When Mg6Sc6Ti2Zr (space group Fmmm) is calculated with DFT-PBEsol, the volume is 21.8 Å³/atom.
We ran DFT-PBEsol on AgCaLaTe3 (space group P2_1/m) and found that its volume is 30.2 Å³/atom.
When KGeH3 (space group P21/m) is calculated with DFT-HSE06, the volume is 17.3 Å³/atom.
When Sr2Ta2O7 (strontium pyrotantalate) (space group Cmcm) is calculated with DFT-PBEsol, the volume is 13.9 Å³/atom. Experiment gives Sr2Ta2O7 (Cmc21) a volume of 13.84 Å³/atom (diffraction).
We ran rVV10 on In2Te3 (indium(III) telluride) (space group C2/m) and found that its volume is 36.5 Å³/atom. When In2Te3 (F-43m) is measured, the volume is 35.18 Å³/atom (diffraction).
When Pd2TeSe6 (space group P-31m) is calculated with DFT-r2SCAN, the volume is 22.0 Å³/atom.
We ran MS1 on Y6Lu2O (space group Fm-3m) and found that its volume is 28.0 Å³/atom.
We ran DFT-PBEsol on ThNiPb (space group F-43m) and found that its volume is 23.6 Å³/atom.
When Na4In4As3P (space group P1) is calculated with DFT-PBEsol, the volume is 26.1 Å³/atom.
We ran SevenNet-l3i5 (machine-learned potential) on CrMoNi12Pt2 (space group Cmmm) and found that its volume is 11.7 Å³/atom.
We ran DFT-PBEsol on Li4S3OH4 (space group Pm) and found that its volume is 13.0 Å³/atom.
When NbSbZr2 (space group P4/mmm) is calculated with PET-OMat-S (machine-learned potential), the volume is 21.3 Å³/atom.
When H6InGaN2F6 (space group Cm) is calculated with DFT-r2SCAN, the volume is 9.9 Å³/atom.
When CsKTe (space group P4/nmm) is calculated with PET-OMat-S (machine-learned potential), the volume is 49.0 Å³/atom.
When Ni2Pb3SnZn (space group Cm) is calculated with MACE-MPA-0 (machine-learned potential), the volume is 22.2 Å³/atom.
When La4BiAs2Te (space group P2/m) is calculated with PET-OMAD-S (machine-learned potential), the volume is 31.5 Å³/atom.
We ran DFT-r2SCAN on MgPb3S2SeTe (space group I4mm) and found that its volume is 28.2 Å³/atom.
When Mg2Cd3S4Se (space group Imm2) is calculated with DFT-HSE06, the volume is 25.0 Å³/atom.
When ordered Sc0.2In0.4Al0.4N (space group Cm) is calculated with DFT-PBEsol, the volume is 13.0 Å³/atom.
When AlPt8 (space group I4/mmm) is calculated with PET-OMat-S (machine-learned potential), the volume is 15.3 Å³/atom.
When HfMoO4 (space group I4_1/amd) is calculated with r²SCAN+D3(BJ)-ATM, the volume is 10.3 Å³/atom.
When AuPd6Sb2 (space group C2/m) is calculated with DFT-r2SCAN, the volume is 16.6 Å³/atom.
When Au3Bi2FrK2 (space group R-3m) is calculated with GAM, the volume is 37.7 Å³/atom.
We ran DFT-PBEsol on MoTaW2 (space group Imm2) and found that its volume is 16.0 Å³/atom.
When La2PdZn (space group P21/m) is calculated with PET-MAD-S 1.6 (machine-learned potential) (remark: doubtful: it relaxed to a cell whose proportions differ from the given one's by over 8%), the volume is 26.3 Å³/atom.
When D019 SnTi3 is calculated with PET-OMat-S (machine-learned potential), the volume is 18.0 Å³/atom.
When Br5Rb2STa (space group I4mm) is calculated with PET-MAD-S 1.6 (machine-learned potential), the volume is 32.3 Å³/atom.
When Ni3B (trinickel boride) (space group I-4) is calculated with r²SCAN+rVV10, the volume is 9.0 Å³/atom. Measurements on Ni3B (Pnma) find a volume of 9.48 Å³/atom (293 K, diffraction).
We ran DFT-r2SCAN on IO5Sr2 (space group C2) and found that its volume is 18.4 Å³/atom.
We ran SevenNet-0 (machine-learned potential) on Ni4Rh (space group I4/m) and found that its volume is 11.6 Å³/atom.
When orthorhombic GaLuO3 is calculated with DFT-PBEsol, the volume is 10.6 Å³/atom.
When K2PtSe2 (space group C2/m) is calculated with DFT-PBEsol, the volume is 26.5 Å³/atom.